DFT results

According to r²SCAN, Cu₃Se₂ (R3m) has a volume per atom of 17.9 Å³/atom. As measured, Cu3Se2 (P-421m) has a volume of 17.54 Å³/atom (diffraction).